{"compound": "AlB", "space_group": "R3m", "method": "LDA", "atomic volume [Å³ per atom]": 10.9}
{"compound": "AgAlS2", "space_group": "P3m1", "system": "(0001) in-plane biaxial strain of -1.5%", "method": "PET-MAD-S 1.6 (machine-learned potential)", "atomic volume [Å³ per atom]": 18.0, "lab value": "unstrained AgAlS2 (P3m1): volume 18.14 Å³/atom (diffraction)"}
{"compound": "Zr8CoNi3", "space_group": "P422", "method": "PBEsol", "atomic volume [Å³ per atom]": 17.7}
{"compound": "InBiTa2O8", "space_group": "P-1", "system": "(001) in-plane biaxial strain of -1.6%", "method": "MACE-MPA-0 (machine-learned potential)", "atomic volume [Å³ per atom]": 12.9}
{"compound": "GaAsO3", "space_group": "R3m", "method": "TM", "remark": "doubtful: the cell isn't fully relaxed", "atomic volume [Å³ per atom]": 12.4}
{"compound": "NaInSe2", "space_group": "P-3m1", "method": "r2SCAN", "atomic volume [Å³ per atom]": 24.2, "lab value": "NaInSe2 (R-3m): volume 23.79 Å³/atom (diffraction)"}
{"compound": "Nb2Cu", "space_group": "I4/mcm", "method": "PBEsol", "atomic volume [Å³ per atom]": 15.7}
{"compound": "SrCoF6", "space_group": "R-3m", "method": "PBEsol", "remark": "doubtful", "atomic volume [Å³ per atom]": 12.0}
{"compound": "NbCo2Cu", "space_group": "Fm-3m", "system": "(001) in-plane biaxial strain of +0.75%", "method": "HSE06", "atomic volume [Å³ per atom]": 12.2}
{"compound": "Ag4Cu", "space_group": "Fmmm", "method": "r2SCAN", "atomic volume [Å³ per atom]": 16.1}
{"compound": "Cs2KInCl4", "space_group": "P2/m", "method": "r2SCAN", "atomic volume [Å³ per atom]": 37.0}
{"compound": "NbTi5C6", "space_group": "P-3m1", "system": "-1.5% axial strain in the [0001] direction", "method": "PBEsol", "atomic volume [Å³ per atom]": 10.0}
{"compound": "Ca2Ir2AlSi", "space_group": "P4mm", "method": "r2SCAN", "atomic volume [Å³ per atom]": 20.7}
{"compound": "Nb5Mo3", "space_group": "Cmmm", "method": "HSE06", "atomic volume [Å³ per atom]": 16.7}
{"compound": "ZnAl2GeN4", "space_group": "Pm", "method": "PBEsol", "atomic volume [Å³ per atom]": 10.9}
{"compound": "MgAsTe", "space_group": "Pmn21", "method": "r2SCAN", "atomic volume [Å³ per atom]": 25.8}
{"compound": "Nb3WB4", "space_group": "Cm", "method": "MS-PBEl", "atomic volume [Å³ per atom]": 11.1}
{"compound": "Si2GeC", "space_group": "P-4m2", "method": "r2SCAN", "atomic volume [Å³ per atom]": 15.1}
{"compound": "Ca3N2", "space_group": "P-3m1", "method": "PBEsol", "atomic volume [Å³ per atom]": 16.9}
{"compound": "LaYSbTe", "space_group": "R3m", "method": "MACE-MPA-0 (machine-learned potential)", "atomic volume [Å³ per atom]": 32.1}
{"compound": "Nb2W2CN3", "space_group": "Pm", "method": "PBEsol", "atomic volume [Å³ per atom]": 10.4}
{"compound": "HfTi2InB", "space_group": "P4/mmm", "method": "BEEF-vdW", "atomic volume [Å³ per atom]": 17.4}
{"compound": "Cr3Si", "space_group": "Pm-3n", "system": "(111) in-plane biaxial strain of -3%", "method": "OFR2", "atomic volume [Å³ per atom]": 10.7, "lab value": "unstrained Cr3Si (Pm-3n): volume 11.81 Å³/atom (diffraction)"}
{"compound": "Heusler Co2MnGa", "space_group": "Fm-3m", "system": "(111) in-plane biaxial strain of -1%", "method": "HSE06", "remark": "doubtful", "atomic volume [Å³ per atom]": 13.3}
{"compound": "PdNb2S4TeSe", "space_group": "Cm", "method": "r2SCAN+D3(BJ)", "atomic volume [Å³ per atom]": 21.0}
{"compound": "Sc6SiGeC2", "space_group": "Fm-3m", "system": "(001) in-plane biaxial strain of -0.8%", "method": "PBEsol", "atomic volume [Å³ per atom]": 16.7}
{"compound": "CdZn2Se2Te", "space_group": "P3m1", "method": "PBEsol", "atomic volume [Å³ per atom]": 26.0}
{"compound": "Al3GaTiO8", "space_group": "Cm", "method": "PBEsol", "atomic volume [Å³ per atom]": 10.5}
{"compound": "TiPd2", "space_group": "I4/mmm", "system": "+2% uniaxial strain along [100]", "method": "r2SCAN", "atomic volume [Å³ per atom]": 15.2}
{"compound": "bcc Mo", "system": "+3% axial strain in the [001] direction", "method": "LAK", "atomic volume [Å³ per atom]": 16.6, "lab value": "unstrained Mo (Im-3m): volume 15.59 Å³/atom (diffraction)"}
{"compound": "MnP-type NiSi", "system": "(100) in-plane biaxial strain of -1%", "method": "r2SCAN", "atomic volume [Å³ per atom]": 11.8, "lab value": "unstrained NiSi (Pnma): volume 12.15 Å³/atom (diffraction)"}
{"compound": "Ba2Ge", "space_group": "Fm-3m", "method": "r2SCANh", "atomic volume [Å³ per atom]": 43.0, "lab value": "Ba2Ge (Pnma): volume 38.42 Å³/atom (diffraction)"}